DFT results

- rhombohedral InB₄N₅ in R3m: DFT (r2SCAN) ρ_calc 4.959 g cm⁻³, ⟨d_NN⟩ 1.637 Å, lattice constant a 2.608 Å, cell length c 38.90 Å
- rhombohedral CdPbSSe in R3m, +1.6% (0001) biaxial strain: hybrid DFT (HSE06) calculated minimum direct band gap 1.324 eV
- Ti3C2Ge in P63/mmc, -1% uniaxial strain along [1-100]: DFT-PBEsol mean ε_trans 0.219 %
- BaCaTi2O6 in Imm2: DFT-PBE lattice constant a 5.629 Å, cell length b 7.831 Å, cell length c 5.774 Å, ρ_calc 4.817 g cm⁻³, ⟨d_NN⟩ 2.012 Å, minimum first-shell distance around Ti 1.849 Å
- monoclinic HfTi₃Si₃Ge in Pm: DFT-PBE mean atomic volume 16 Å^3/atom
- Ge5Sn in I-4m2, -0.75% uniaxial strain along [001]: DFT-PBEsol lattice constant a 4.128 Å, cell length c 17.39 Å, ρ_calc 5.398 g cm⁻³, ⟨d_NN⟩ 2.503 Å, minimum first-shell distance around Sn 2.602 Å, maximum distance from Sn to its first-shell neighbors 2.602 Å
- B3InN2As2 in P3m1: DFT (LDA) formation energy 0.0 eV/atom
- orthorhombic MnFe₂Co in Cmmm, (100) in-plane biaxial strain of +4.5%, no out-of-plane cell relaxation: SCAN net magnetization 2.6 μB/atom
- SnGe2SiO8 in C2/m, +1% biaxial strain in the (001) plane: DFT-PBEsol calculated E_g 1.7 eV
- cubic Mn₃IrN in Pm3̄m: DFT-PBEsol (remark: doubtful) mean atomic volume 10 Å^3/atom [expt.: volume 11.98 Å³/atom (diffraction)]
- NbRuCoAl in P4mm, +2% uniaxial strain along [001]: DFT-PBEsol lowest zone-centre optic mode frequency (negative when imaginary) 159.2 cm⁻¹
- GdTi4Cu8 in I4/mmm: PBE+U formation energy -0.1 eV/atom
- tetragonal CaSrTi₂O₆ in P4/mmm: DFT-PBE (remark: doubtful: it includes the strain energy of another functional's geometry) formation energy -3.1 eV/atom
- monoclinic MgZn₂O₃ in Cm, +1.2% (100) biaxial strain: mBJ calculated minimum direct band gap 3.268 eV [expt.: MgZn2O3 (alloy, P63mc): band gap 3.99 eV (film, optical transmission)]
- rhombohedral Ag₃BO₃ in R32, [0001] axis strained uniaxially by +2.4%: DFT (r2SCAN) (remark: doubtful: the average over energy may be far from the value at the Fermi level itself, and can even change the other way) density of states within about 0.2 eV of the Fermi energy 0.218 states/eV per atom
- orthorhombic IrCo₃ in Cmmm: MACE-MPA-0 (machine-learned potential) mean atomic volume 12 Å^3/atom
- trigonal Pb₂SnI₆ in P3m1, +4.5% (0001) biaxial strain: MS2 m_h* (harmonic average over directions) 1.583 m_0
- orthorhombic AuZn₂Ga₂ in Ccc2: DFT-PBE mean atomic volume 18 Å^3/atom
- cubic Ag₂AuSn in Fm3̄m: SevenNet-0 (machine-learned potential) lowest zone-centre optic mode frequency (negative when imaginary) 56.49 cm⁻¹
- tetragonal ZrLiSiAs in P4/nmm: DFT (LDA) (remark: doubtful: it includes the strain energy of another functional's geometry) formation energy -0.9 eV/atom
- orthorhombic TaMoN₂ in Imm2, [010] axis strained uniaxially by -1.2%: DFT-PBEsol density of states within about 0.2 eV of the Fermi energy 0.384 states/eV per atom, strain energy 3.338 meV per atom, uniaxial tensile stress (negative in compression) -8.620 GPa
- orthorhombic TiTaAl₆ in Cmmm, -3% (010) biaxial strain: DFT-PBE mean atomic volume 15 Å^3/atom
- BaBi2Te4, sheet: HSE03 electron affinity χ 4.5 eV
- tetragonal In₃PSb₂ in I4̄m2, +0.5% (001) biaxial strain: B3LYP calculated E_g 0.3 eV
- MgCdCuO3 in Cmcm: DFT-PBEsol formation energy -1.4 eV/atom
- hcp Ag, -1% (0001) biaxial strain: EAM (force field) mean atomic volume 17 Å^3/atom [expt.: unstrained Ag (P63/mmc): volume 17.81 Å³/atom (diffraction)]
- Ba2H3NO6 in P-62m: DFT-PBE lattice constant a 7.028 Å, cell length c 3.831 Å, ρ_calc 3.929 g cm⁻³, ⟨d_NN⟩ 1.380 Å [expt.: a = 6.907, c = 3.803 Å (single crystal, single-crystal X-ray diffraction)]
- monoclinic CrI₂ in P2₁: hybrid DFT (HSE06) calculated E_g 2.0 eV
- rhombohedral Mn₂PCl in R3̄m, at 3 GPa: DFT-PBE lattice constant a 3.647 Å, cell length c 17.69 Å, ρ_calc 4.309 g cm⁻³, ⟨d_NN⟩ 2.475 Å, minimum first-shell distance around P 2.357 Å, maximum distance from P to its first-shell neighbors 2.357 Å
- orthorhombic TiW in Cmmm: DFT-PBE mean atomic volume 16 Å^3/atom
- trigonal Al₆P₅As in P3m1: GFN1-xTB (tight binding) (remark: without LO-TO splitting) highest optical phonon frequency at Γ 431 cm⁻¹
- B4N3P in Cm: DFT (r2SCAN) lattice constant a 9.090 Å, cell length b 2.728 Å, cell length c 4.779 Å, ρ_calc 3.310 g cm⁻³, ⟨d_NN⟩ 1.623 Å, conventional unit cell angle β 100.3 °